cubic perovskite BaMoO₃ (Pm3̄m, #221), neutral Ba on the Mo site (Ba_Mo), 35-site supercell | r2SCAN | average outward displacement of the defect's nearest neighbors: 0.305 Å | largest displacement magnitude among host-lattice atoms: 0.308 Å
α-tungsten disilicide (001) surface, film thickness 7.8 Å | LDA | workfunction: 4.70 eV [measured: WSi2 (I4/mmm): work function = 4.7 eV (approximate mid-value of reported values)]
monoclinic Na₃BSe₂S (Cc, #9) | r2SCAN | heat of formation: -1.03 eV/atom
MgCdGa4O8 (F-43m), neutral O vacancy (next to 3 Ga and 1 Mg), 28-atom cell | HSE06@PBE | calculated width of the largest electronic gap close to E_F: 1.718 eV | calculated energy of the lowest unoccupied state relative to the highest occupied state: 1.718 eV
6H-cadmium iodide (P3m1, #156) | PET-OMAD-S+D3(BJ) (machine-learned potential) | average volume per atom: 32.3 Å3/atom [measured: CdI2 (R-3m): volume = 35.47 Å³/atom (diffraction)]
monoclinic CoAgAs₄ (P2₁/c, #14), neutral Ag monovacancy (V_Ag), 24-site supercell | PBE | density of states within about 0.4 eV of the Fermi energy: 0.385 states/eV per atom
CoAl3 (P4/mmm), neutral Al vacancy (13-fold site), 32-atom cell, Co-rich | PBE | energy of formation: 1.62 eV
Pb5S3Se2 (R-3m), (11-20) surface, 6.3 Å film | r2SCAN (remark: doubtful: the gap is so narrow that the bands may be crossed or inverted) | calculated bandgap energy: 0.08 eV
ordered InSe₀.₅S₀.₅, sheet | r2SCAN | unit cell dimension a: 3.960 Å | thickness t measured between outermost atomic centres: 5.225 Å
trigonal In₂Ga₂SSe₃ (P3m1, #156), P-for-S substitution (P_S), 1 out of 4 | PBE+D3(BJ) | unit cell dimension a: 3.864 Å | lattice constant c: 16.02 Å | mean dopant-site bond length (CN = 3): 2.379 Å | relative change in volume per atom: -0.778 %
monoclinic Bi₂Sb₄Te₉ (C2/m, #12), sheet, 2 ML | r²SCAN+D4 | ionization potential: 4.85 eV
monoclinic SiGeN₂O (P2₁, #4) | r2SCAN | Hill-averaged shear modulus G_H: 81.69 GPa | isotropic Young's modulus in the Voigt–Reuss–Hill (VRH) scheme: 193.9 GPa | E_mix (ref. Si₂N₂O and Ge₂N₂O, both Cmc21): 2.644 meV atom⁻¹
rhombohedral LaScO₃ (lanthanum scandate) (R3̄c, #167) | PBE | heat of formation: -3.48 eV/atom
Be (P63/mmc), (11-20) surface, 3.4 Å film | PBE | workfunction: 4.50 eV [measured: Be (hcp, P63/mmc): work function = 4.98 eV]
tetragonal Ga₃SbS₄ (100) surface (I4/mmm, #139), film thickness 13.5 Å | PBEsol | workfunction: 4.21 eV
GaInAsBi (P3m1), (11-20) surface, 8.7 Å film | PBEsol | E_surf: 0.39 J m-2
Ta10NbV (C2/m) | PBEsol | calculated bandgap energy: 0.00 eV
alpha-NaFeO2-type potassium bismuth sulfide (112̄0) surface, film thickness 8.3 Å | PBE | E_vac − E_CBM: 2.42 eV
cubic Zr₂HO₃ (Pn3̄m, #224) | WC (remark: doubtful: it includes the strain energy of another functional's geometry) | E_mix (ref. ZrH₂ and ZrO₂, both Fm3̄m): 188.5 meV atom⁻¹
TaNb3C4 (P-6m2), neutral Nb vacancy (site 1 of 2), 32-atom cell | RPBE (remark: doubtful: the average over energy may be far from the value at the Fermi level itself, and can even change the other way) | density of states within about 0.4 eV of the Fermi energy: 0.350 states/eV per atom
trigonal WMo₃S₃Se₅ (P3m1, #156) | PBE0@PBE | calculated width of the largest electronic gap close to E_F: 1.771 eV | calculated energy of the lowest unoccupied state relative to the highest occupied state: 1.771 eV
tetragonal RbMg₂AsSe (I4̄m2, #119), neutral As monovacancy (V_As), 25-atom supercell, -1% in-plane biaxial strain, (001)-oriented in the ordered crystal's frame | AM05 | calculated width of the largest electronic gap close to E_F: 0.482 eV | calculated energy of the lowest unoccupied state relative to the highest occupied state: 0.000 eV
TiSe2, Sc substituting for Ti in a sheet, 8.33% Sc | PBEsol | workfunction: 5.50 eV
hexagonal Ru₇Rh₃ (P6̄m2, #187) | PET-OMAD-S (machine-learned potential) | elastic modulus C44: 148.9 GPa | polycrystalline Poisson's ratio ν (Hill average): 0.270